Computed values

We ran BEEF-vdW on trigonal NaCuMnTeSe (space group #156) (3/3 superlattice) and found that its net moment is 1.00 μB per atom.
When tetragonal Co₄Mn₂GaSi (cobalt manganese gallium silicide) (space group #123) (1/1 superlattice) is calculated with DFT-PBEsol, the net moment is 1.13 μB per atom.
We ran DFT-PBEsol on hexagonal NpAlGa intermetallic (space group #191) (2/2 superlattice) and found that its net moment is 1.17 μB per atom.
When MnPtSe4 (space group C2/m) is calculated with DFT-HSE06, the net moment is 0.52 μB per atom.
We ran DFT-PBEsol on tetragonal Rb₂MnBr₄ (rubidium manganese bromide) (space group #139) (remark: not the ground state) and found that its net moment is 0.71 μB per atom.
When α-MnSe (space group Fm-3m) is calculated with DFT-HSE06 (remark: not the ground state), the net moment is 2.50 μB per atom.
We ran EV93 on Mn2Al4GaGe (space group P-3m1) (2 + 2 superlattice) and found that its net moment is 0.18 μB per atom.
We ran DFT-HSE06 on cubic TaCo₂ intermetallic (space group #227) and found that its net moment is 0.72 μB per atom.
When cubic MgNbFe₂ intermetallic (space group #225) is calculated with DFT (LDA), the net moment is 0.13 μB per atom.
When FePdNi4 (space group P-3m1) (2 + 2 superlattice) is calculated with PBEsol+SOC, the net moment is 0.90 μB per atom.
When tetragonal Pt₄CoNi intermetallic (space group #123) (1/1 superlattice) is calculated with DFT-HSE06, the net moment is 0.71 μB per atom.
When monoclinic Fe₃CoPdPt intermetallic (space group #10) (2/2 superlattice) is calculated with DFT-PBEsol, the net moment is 1.78 μB per atom.
We ran DFT-PBEsol on monoclinic Ni₆CuAu intermetallic (space group #10) (1/1 superlattice) and found that its net moment is 0.38 μB per atom.
We ran WC on tetragonal Co₂AgAl intermetallic (space group #123) and found that its net moment is 0.51 μB per atom.
We ran DFT-HSE06 on tetragonal CoCuAuNi₂ intermetallic (space group #99) (1/1 superlattice) and found that its net moment is 0.71 μB per atom.
When CrIr3 (space group Pm-3m) is calculated with optPBE-vdW, the net moment is 0.30 μB per atom.
We ran DFT-PBEsol on tetragonal MoCo₃Pt₄ intermetallic (space group #139) and found that its net moment is 0.63 μB per atom.
In experiments on Fe0.25Co0.25Ni0.25Pt0.25 (alloy, Fm-3m), the saturation moment per atom is 1.464 μB (magnetization isotherm at 50 K). When FeCoNiPt (space group Pm) (2 + 2 superlattice) is calculated with DFT-PBEsol, the net moment is 1.37 μB per atom.
When tetragonal MnPtNi₂ intermetallic (space group #119) is calculated with DFT (LDA) (remark: not the ground state), the net moment is 0.84 μB per atom.
When rhombohedral Ti₂GaZn₃ intermetallic (space group #166) is calculated with DFT (LDA), the net moment is 0.00 μB per atom.
In experiments on Ni0.75Pt0.25 (alloy), the saturation moment per atom is 0.44 μB. When Ni3Pt (space group I4/mmm) is calculated with DFT-PBEsol, the net moment is 0.57 μB per atom.
When orthorhombic FeNiPd₃Au intermetallic (space group #51) (2/2 superlattice) is calculated with DFT-PBEsol, the net moment is 0.77 μB per atom.
When tetragonal TiMnCo₄Sn₂ intermetallic (space group #123) (1/1 superlattice) is calculated with DFT (LDA), the net moment is 0.83 μB per atom.
We ran HISS on GdErB3C2 (space group Pmmm) (2 + 2 superlattice) and found that its net moment is 1.47 μB per atom.
We ran DFT-r2SCAN on cubic TaMoMnGe (tantalum molybdenum manganese germanide) (space group #216) and found that its net moment is 0.50 μB per atom.
When an atomically thin sheet of Mn₂SSe₂ (bilayer, one layer rotated by 180°, Se directly above Se) is calculated with rVV10, the net moment is 1.55 μB per atom.
When tetragonal Mn₂FeAl intermetallic (space group #123) is calculated with vdW-DF, the net moment is 1.36 μB per atom.
We ran DFT-PBEsol on cubic NbCo₄Cu intermetallic (space group #216) and found that its net moment is 0.46 μB per atom.
We ran HLE17 on MnS2 (space group P63/mmc) and found that its net moment is 1.00 μB per atom.
When CoPt2NiAl4 (space group Pmmm) is calculated with rVV10, the net moment is 0.11 μB per atom.
When monoclinic BaSrEuBi₂ intermetallic (space group #10) (1/1 superlattice) is calculated with DFT-PBEsol, the net moment is 1.39 μB per atom.
Measurements on NbCo2Al (Fm-3m) find a saturation moment per atom of 0.3375 μB. We ran DFT (LDA) on Heusler NbCo₂Al (space group #225) and found that its net moment is 0.41 μB per atom.